Simulation summary

B1 CsCl(1 1 0) slab, film thickness 7.3 Å / HSE06 / computed band gap 5.1 eV; vs experiment: bulk CsCl (Pm-3m): band gap = 8.3 eV
Y3FeCu (P63/m) / PBEsol / volume 22 Å³/atom
CuRu3 (Pm-3m) / r2SCAN / density of states within about 0.4 eV of the Fermi level 0.970 states/eV per atom / spin polarisation near the Fermi level 3.48 % / largest spin moment on one atom 0.942 μB
ordered MoS1.5Te0.5, freestanding sheet / LDA / ionization energy 5.7 eV
MoSi2-type Ti2Zn / RPBE / computed band gap 0.0 eV
LiFeP(1 0 0) slab (P4/nmm), film thickness 9.2 Å / PBE (remark: doubtful) / work function 4.3 eV
InGa3P4 (Cm), (010) surface, 5.9 Å film / PBE0@PBE / computed band gap 1.7 eV
Ta2NbC3 (P-3m1), neutral Ta on the Nb site, vs. pure elements, 24 atoms/cell / PET-OMat-S (machine-learned potential) / defect formation energy -0.2 eV
β-Ga2O3 (C2/m), (100) surface, 17.9 Å film / LDA / computed band gap 2.2 eV; vs experiment: bulk Ga2O3 (β, C2/m): optical gap = 4.7 eV (single crystal, (100) face, UV transmission)
SrAlGe (P-6m2) / r²SCAN+SOC / volume 25 Å³/atom
ordered Sn0.5Ge0.25Si0.25 (P3m1), As on the Si site (next to 4 Sn), 1 in every 8 substituted / PBEsol / substitution energy 0.1 eV
Pb3STe2(1 0 0) slab (I4/mmm), film thickness 4.5 Å / LDA (remark: doubtful: it includes the strain energy of another functional's geometry) / surface energy 0.3 J/m2